We ran DFT (LDA) on the (11-20) face of wurtzite SiGe [P6_3mc, #186] (film thickness: 9.9 Å, termination: H) and found that its ionization energy is 4.67 eV.
When a sheet of InGaSe2 [R3m] (4 layers) is calculated with PBE0@PBE (remark: doubtful), the ionization energy is 5.66 eV.
When the (010) face of monoclinic InGaN2 [Cm, #8] (t_film = 6.7 Å) is calculated with RPBE, the ionization energy is 5.37 eV.
When the (11-20) face of trigonal Mg2ZnO3 [P-3m1, #164] (t_film = 4.5 Å) is calculated with DFT (r2SCAN), the ionization energy is 4.43 eV.
We ran DFT-PBEsol on the (11-20) face of rhombohedral GaAlPSb [R3m, #160] (t_film = 4.1 Å) and found that its ionization energy is 5.41 eV.
When a (11-20)-oriented slab of KYF4 (~8 Å thick, indexed on the ordered crystal's axes, outermost K replaced by Na) is calculated with DFT (r2SCAN), the ionization energy is 8.27 eV.
When the (0001) surface of InCu3O2 [R-3m] (13.0 Å film) is calculated with DFT-PBEsol, the ionization energy is 4.36 eV.
We ran PBEsol+D3(BJ) on the (11-20) face of trigonal K2Ge2CS [P3m1, #156] (t_film = 7.0 Å) and found that its ionization energy is 1.60 eV.
We ran hybrid DFT (HSE06) on a two-dimensional crystal of rhombohedral Sb2Te3 [R-3m, #166] (3L) and found that its ionization energy is 4.73 eV.
When the (001) surface of monoclinic HfO2 [P21/c] (5.2 Å film) is calculated with DFT (LDA) (remark: doubtful: the cells may differ in a second way, such as a distortion that only some of them made, so their differences needn't come from the stated change), the ionization energy is 7.48 eV.
We ran HSEsol on a two-dimensional crystal of BiSbSeTe2 (remark: doubtful) and found that its ionization energy is 5.31 eV.
When the (100) face of tetragonal GeSc2Te4 [I-4m2, #119] (t_film = 8.7 Å) is calculated with hybrid DFT (HSE06), the ionization energy is 4.92 eV.
We ran DFT-PBEsol on the (11-20) face of rhombohedral InGaSbAs [R3m, #160] (t_film = 6.5 Å) and found that its ionization energy is 4.78 eV.
We ran DFT (r2SCAN) on the (110) face of B3 AlP (t_film = 7.7 Å) and found that its ionization energy is 6.03 eV.
We ran HSE06@PBE on a (110)-oriented slab of MgSiN2 (~10 Å thick, indexed on the ordered crystal's axes, outermost Mg replaced by Be) and found that its ionization energy is 7.24 eV.
When the (010) face of orthorhombic CsPbBr3 [Pnma, #62] (t_film = 4.5 Å) is calculated with revPBE, the ionization energy is 5.83 eV. Experimentally, CsPbBr3 (orthorhombic perovskite, Pnma) has an ionisation energy of 6.53 eV (film, UPS with fitted band onset).
We ran DFT (r2SCAN) on the (111) face of cuprite-type Ag2O (t_film = 10.9 Å) and found that its ionization energy is 5.09 eV.
We ran DFT-PBEsol on the (100) face of orthorhombic In2GaP3 [Imm2, #44] (t_film = 4.0 Å) and found that its ionization energy is 5.43 eV.
When the (100) face of orthorhombic PbSi2C3 [Imm2, #44] (t_film = 9.8 Å) is calculated with PW91, the ionization energy is 4.92 eV.
We ran RPBE on a two-dimensional crystal of 2H-WTe2 [P6_3/mmc, #194] (1L) and found that its ionization energy is 4.48 eV.
When the (11-20) surface of Sn2GeSi [R3m] (6.4 Å film, hydrogen-capped) is calculated with PW91, the ionization energy is 4.79 eV.
When the (100) face of monoclinic Mg5CdO6 [C2/m, #12] (t_film = 13.9 Å) is calculated with DFT-PBE, the ionization energy is 4.42 eV.
We ran rev-vdW-DF2 on a two-dimensional crystal of monoclinic MgP2SnS6 [C2, #5] (2L) and found that its ionization energy is 5.86 eV.
When the (100) surface of TiSnO4 [I-4m2] (3.8 Å film) is calculated with HSE03, the ionization energy is 8.65 eV.